formula	symmetry	system	theory	remark	result	expt.
fcc Ni	-	-	DFT-PBE	-	bulk modulus K 195 GPa	bulk modulus 186 GPa (isothermal)
monoclinic CsRbGe<sub>2</sub>Cl<sub>6</sub>	Pm, no. 6	-	PET-MAD-S 1.6 (machine-learned potential)	-	formation enthalpy -1.53 eV/atom	-
YGaN2	P3m1	-	DFT (LDA)	-	C<sub>33</sub> 193.1 GPa; C<sub>44</sub> 28.97 GPa; VRH Poisson's ratio 0.374; aggregate compressional wave velocity V<sub>P</sub> 5.878 km s⁻¹; polycrystalline transverse sound velocity 2.640 km s⁻¹; Debye temperature from elastic constants 365.7 K	-
V2TaNbO8	C2/m	+1.5% uniaxial strain along [100]	MACE-MPA-0 (machine-learned potential)	-	energy relative to the unstrained structure 0.940 meV/atom; applied uniaxial stress (σ > 0 for tension) 1.762 GPa	-
trigonal ZrPtS<sub>2</sub>Se<sub>2</sub>	P-3m1, no. 164	-	rev-vdW-DF2	-	formation enthalpy -0.93 eV/atom	-
CuGe2	I4/mmm	-	LAK	doubtful: it includes the strain energy of another functional's geometry	formation enthalpy 0.49 eV/atom	-
tetragonal PbSn<sub>4</sub>Se<sub>5</sub>	I4/mmm, no. 139	ε<sub>biax</sub> = +1.6% in the (001) plane	DFT-PBEsol	-	energy relative to the unstrained structure 6.051 meV/atom; average of the two in-plane principal stresses (tension taken as positive) 2.211 GPa	-
CsYCdN2	P-4m2	-	PET-MAD-S 1.6 (machine-learned potential)	-	G<sub>VRH</sub> 19.75 GPa; modulus of elasticity (Hill average) 51.05 GPa; C<sub>11</sub> 95.06 GPa; C<sub>12</sub> 48.19 GPa; C<sub>13</sub> 12.12 GPa; C<sub>33</sub> 58.42 GPa	-
hexagonal ReFeAs	P-62m, no. 189	-	DFT-PBE	-	electronic DOS in a window of about ±0.2 eV centered on the Fermi energy 0.695 states/eV per atom; spin polarization near E<sub>F</sub> 25.21 %; largest local spin magnetic moment μ<sub>spin</sub> 0.368 Bohr magnetons	-
tetragonal AlGaBi<sub>2</sub>	P-4m2, no. 115	-	DFT (LDA)	doubtful	avg. Fermi velocity v<sub>F</sub> 6.156 10⁵ m/s	-
monoclinic Ge<sub>2</sub>BiSb<sub>3</sub>Te<sub>8</sub>	Pm, no. 6	-	HSE06@PBE	doubtful: the step to a band edge, which was taken from another method's bands, may not hold here	calculated minimum direct band gap 0.475 eV	-
Sc2LuAlO6	R3	-	MACE-MPA-0 (machine-learned potential)	-	V/N 11.4 Å³ per atom	-
trigonal W<sub>2</sub>Ta	P-3m1, no. 164	-	DFT (r2SCAN)	-	V/N 16.5 Å³ per atom	-
ScGe<sub>2</sub>SbS<sub>5</sub>	-	two-dimensional crystal, uniaxial strain of -1% parallel to the shortest primitive vector	DFT-PBE	doubtful	E<sub>vac</sub> − E<sub>CBM</sub> 5.51 eV	-
wurtzite GaN	P6<sub>3</sub>mc, no. 186	ε<sub>biax</sub> = +2% in the (0001) plane	GFN1-xTB (tight binding)	without LO-TO splitting	highest phonon wavenumber at q = 0 (without LO–TO splitting) 454 cm⁻¹	unstrained GaN (P63mc): highest zone-centre phonon 692 cm⁻¹ (300 K, inelastic x-ray scattering)
monoclinic Ba<sub>2</sub>LaNbO<sub>6</sub>	C2/m, no. 12	-	SevenNet-0 (machine-learned potential)	-	V/N 16.7 Å³ per atom	volume 15.61 Å³/atom (300 K, diffraction)
orthorhombic BaSrAl<sub>8</sub>	Cmmm, no. 65	+1.6% [100] uniaxial strain, lateral dimensions fixed	DFT-PBE	without LO-TO splitting	highest phonon wavenumber at q = 0 (without LO–TO splitting) 344 cm⁻¹	-
YbTe	Fm-3m	-	PET-OMat-S (machine-learned potential)	-	V/N 27.7 Å³ per atom	volume 32.31 Å³/atom (diffraction)
La2Ti2O7	Cmc21	-	DFT-PBEsol	-	distance from oxygen to the furthest atom in its first coordination sphere 1.975 angstrom	-
rhombohedral RbLaAsCl	R3m, no. 160	-	PBE0@PBE	-	calculated minimum direct band gap 3.344 eV	-
hexagonal ScN	P6<sub>3</sub>/mmc, no. 194	-	MACE-MPA-0 (machine-learned potential)	-	V/N 13.4 Å³ per atom	ScN (Fm-3m): volume 10.94 Å³/atom (diffraction)
LaHO2	P21/m	-4.5% biaxial strain in the (001) plane	DFT (r2SCAN)	-	V/N 12.7 Å³ per atom	-
trigonal MgCdSe<sub>2</sub>	P3m1, no. 156	-	PET-OMAD-S (machine-learned potential)	-	V/N 27.2 Å³ per atom	-
monoclinic Mg<sub>2</sub>SnSiN<sub>4</sub>	C2, no. 5	-	PBE0@PBE	-	calculated minimum direct band gap 4.213 eV	-